Simulation summary

With GGA-PBEsol, we obtain for Ti4CN3 in C2/m ((001) biaxial strain, ε = -1.2%) a density of states N(E) averaged over approximately EF ± 0.2 eV of 0.357 states/eV per atom, a strain energy Es of 5.780 meV atom⁻¹ and a mean in-plane stress (negative in compression) of -8.144 GPa.
Calculations on TiGeSi2N4O2 in P1 (+2% uniaxial strain along [010], other dimensions held) with PET-OMAD-S (machine-learned potential) yield a strain energy Es of 3.328 meV atom⁻¹ and a σ_uniaxial (tensile > 0) of 3.904 GPa.
With GGA-PBE, we obtain for β-Ge3N4 in P63/m (+3% biaxial strain in the (0001) plane, other dimensions held) (remark: without LO-TO splitting) a maximum zone-center phonon frequency (no LO-TO splitting) of 799 cm⁻¹. Experimentally, unstrained Ge3N4 (Fd-3m) has a highest zone-centre phonon of 856 cm⁻¹ (powder, Raman spectroscopy).
With GGA-PBEsol, we obtain for YAuOS in P3m1 a volume per atom of 22.2 Å^3/atom.
Calculations on a nanosheet of GeSSe with GGA-PBE yield a lattice parameter a of 3.535 Å, an average nearest-neighbor distance of 2.493 Å, a thickness between the outermost atoms of 2.908 Å, a shortest Ge–neighbor distance in the first coordination shell of 2.464 Å and a distance from Ge to its farthest first-shell neighbor of 2.549 Å.
With GFN1-xTB (tight binding), we obtain for a sheet of WMoS2Se2 (+0.75% biaxial strain in its plane) (remark: doubtful) a direction-averaged hole mass mh (harmonic mean) of 1.599 m_0.
Calculations on ordered BaZr0.5Ti0.5O3 in P4mm ((001) biaxial strain, ε = -2%) with PET-OMAD-S (machine-learned potential) yield a strain energy Es of 11.47 meV atom⁻¹ and a mean in-plane stress (negative in compression) of -6.831 GPa.
Calculations on PbSiGe2 in P3m1 (on the lattice of SnSiGe2) with GGA-PBE yield an average nearest-neighbor distance of 2.508 Å and an average distance from the Pb site to its 4 nearest neighbors of 2.653 Å.